First-principles data

Experiment gives Sb (rhombohedral, R-3m) a vacancy formation energy of 1.4 eV. The neutral vacancy (VSb) in rhombohedral Sb (relative to the pure elements, supercell of 32 atoms) was studied in LDA (remark: doubtful: it includes the strain energy of another functional's geometry), where its formation enthalpy equals 1.57 eV.

A neutral S vacancy (site 2 of 8) in HfTiSn2S8 (P3m1) (36-atom cell, from the pure elements) was studied in PBE+D3(BJ), where its formation enthalpy equals 1.79 eV.

Ga2Nb3 (P4/mbm) was studied in r²SCAN, where its average DOS within approximately ±0.4 eV of the Fermi level equals 0.396 states/eV per atom.

RhRu (P4/mmm) was studied in r²SCAN, where its mean atomic volume equals 13.6 Å³/atom.

Within LDA, Si substituting for Sb (site 5 of 5) in BiSb5Se3Te6 (P1) (1 in 10) is found to have a substitution energy of 0.83 eV.

AuBi2CuFe2 (P-4m2) was studied in PBE, where its a equals 3.865 angstrom, its c lattice constant equals 7.568 angstrom, its D_calc equals 11.60 g/cm3, its mean distance to the closest neighbouring atom equals 2.731 angstrom and its closest atom–atom distance equals 2.665 angstrom.

As measured, the (111) surface of W (Im-3m) has a work function of 4.3 eV (single crystal, (111) face, thermionic emission). Within PBEsol, the (111) face of W (4.6 Å slab) is found to have a work function φ of 4.10 eV.

AlAsGa2N2 (P3m1) was studied in PBE, where its average DOS within approximately ±0.4 eV of the Fermi level equals 0.180 states/eV per atom.

Within PBEsol, the (100) face of Hg2MgSTe2 (Imm2) (4.5 Å slab) is found to have an electron affinity (EA) of 4.24 eV.

A neutral native P interstitial (P_{i}) in CuPSiZr (P4/nmm) (supercell size: 32 atoms) was studied in PBEsol, where its average DOS within approximately ±0.4 eV of the Fermi level equals 0.316 states/eV per atom.

The (11-20) face of AuCoLi2Mg4 (R-3m) (9.0 Å slab) was studied in WC, where its average DOS within approximately ±0.2 eV of the Fermi level equals 0.576 states/eV per atom.

Substitutional Mg on the Bi site (MgBi) in rhombohedral BiFeO3 (site fraction 1/6) was studied in PBEsol, where its calculated widest gap in the density of states around EF equals 0.327 eV and its calculated E_gap (HOMO-LUMO) equals 0.000 eV.

Experimentally, IrO2 (P42/mnm) has a volume of 10.68 Å³/atom (diffraction). Within PBEsol, anatase-type IrO2 is found to have a mean atomic volume of 12.0 Å³/atom.

GePbSSe (Pmn2_1) was studied in HSE06 (remark: doubtful: the step to a band edge, which was taken from another method's bands, may not hold here), where its calculated band gap Eg equals 0.69 eV.

Experimentally, CdV2O6 (C2/m) has a volume of 12.01 Å³/atom (diffraction). Within PBEsol, brannerite-type CdV2O6 (C2/m) is found to have a mean atomic volume of 11.7 Å³/atom.

Within PBE, Fe2Ni (I4/mmm) (biaxially strained by -2% in the (001) plane) is found to have an a of 2.439 angstrom and a c lattice constant of 11.30 angstrom.

The (001) surface of TiIrSi2 (P21/m) (18.1 Å film) was studied in r²SCAN, where its average DOS within approximately ±0.2 eV of the Fermi level equals 0.481 states/eV per atom.

The (100) face of As2Mo (C2/m) (15.8 Å slab) was studied in LDA, where its average DOS within approximately ±0.2 eV of the Fermi level equals 0.518 states/eV per atom.

Within PBE+D3(BJ), the (11-20) surface of BiSb (R3m) (11.0 Å film) is found to have a VBM depth below vacuum of 4.31 eV.

The (11-20) surface of GaBNSb (R3m) (7.0 Å film) was studied in PBEsol, where its mean distance to the closest neighbouring atom equals 1.781 angstrom, its vertical distance between the film's topmost and bottommost nuclei equals 6.147 angstrom and its closest atom–atom distance equals 1.408 angstrom.

A sheet of GeBiSbTe4 was studied in PBE (remark: doubtful), where its electron affinity (EA) equals 4.47 eV.

Sc3RuC4 (Immm) was studied in r²SCAN, where its calculated band gap Eg equals 0.00 eV.

The (10-10) surface of RhCo (P63/mmc) (9.0 Å film) was studied in vdW-DF2, where its average DOS within approximately ±0.2 eV of the Fermi level equals 1.430 states/eV per atom, its spin polarization near the Fermi level equals -36.47 % and its largest on-site spin moment equals 1.864 Bohr magnetons.

The (110) face of Al2CoRu (P4/mmm) (8.2 Å slab) was studied in LDA (remark: doubtful: it includes the strain energy of another functional's geometry), where its γ_surf equals 2.60 J/m2.

Within rev-vdW-DF2, an isolated sheet of C (Fmmm) (3-layer-thick film) is found to have a mean distance to the closest neighbouring atom of 1.425 angstrom, a thickness d from the bottommost to the topmost atom of 6.767 angstrom and an average spacing between adjacent layers of 3.384 angstrom.

Neutral Cu at an interstitial site (Cu_{i}) in rock salt MgS (supercell of 32 atoms, under magnesium-rich conditions) was studied in PBEsol (remark: doubtful), where its formation enthalpy equals 3.13 eV.

Measurements on undoped CdSe (zincblende, F-43m) find a band gap of 1.67 eV. A neutral Se vacancy (VSe) in zinc blende CdSe (F-43m) (supercell size: 32 atoms) was studied in r²SCAN, where its calculated widest gap in the density of states around EF equals 1.782 eV and its calculated E_gap (HOMO-LUMO) equals 1.782 eV.

The (010) surface of Ge3SSeTe (Cm) (8.0 Å film) was studied in LDA, where its VBM depth below vacuum equals 5.08 eV.

Within PET-OMat-S (machine-learned potential), the (100) face of P2TaV (Imm2) (9.7 Å slab) is found to have a γ_surf of 2.54 J/m2.

The (010) face of NiPtSi2 (Pmc2_1) (17.2 Å slab) was studied in LDA, where its average DOS within approximately ±0.2 eV of the Fermi level equals 0.416 states/eV per atom.

Within RPBE, a (111)-oriented slab of Ir (thickness ~11 Å, Rh replacing the outermost Ir atoms) is found to have a calculated band gap Eg of 0.00 eV.

Within HSE06, GePbSi8Sn2 (Cm) (remark: doubtful: it includes the strain energy of another functional's geometry) is found to have a ΔE_mix vs. Cm Sn3GeSi8 and Cm Pb3GeSi8 of 0.235 meV atom⁻¹.